DFT results

| Crystal | Symmetry | Method | Average volume per atom [Å3/atom] | experimental value |
|---|---|---|---|---|
| Tl$_{2}$Ag$_{2}$SnTe$_{4}$ | C222, orthorhombic | r2SCAN+rVV10 | 32.4 | - |
| CaHSeI | Ima2, orthorhombic | DFT-r2SCAN | 30.2 | - |
| BaB$_{2}$C$_{4}$ | C2, monoclinic | DFT-r2SCAN | 13.3 | - |
| zirconium orthogermanate | Cmmm, orthorhombic | DFT-r2SCAN | 11.1 | ZrGeO4 (I41/a): volume = 10.41 Å³/atom (diffraction) |
| CaAc$_{2}$Te$_{7}$ | Cmcm, orthorhombic | r2SCAN+rVV10 | 33.5 | - |
| Y$_{2}$In$_{4}$O$_{9}$ | P-3, trigonal | DFT-r2SCAN | 13.3 | - |
| SrCaNH | R3m, rhombohedral | DFT-r2SCAN | 17.8 | - |
| MoZn$_{9}$ | P-3m1, trigonal | DFT-r2SCAN | 14.2 | - |
| CaZn$_{4}$Al | Cmmm, orthorhombic | DFT-r2SCAN | 17.4 | - |
| SnCl$_{3}$ | C2, monoclinic | DFT-r2SCAN | 31.3 | - |
| HfAl$_{6}$ | Cmmm, orthorhombic | DFT-r2SCAN | 16.5 | - |
| ammonium bromide phase III | - | r2SCAN+rVV10 | 10.7 | volume = 11.70 Å³/atom (diffraction) |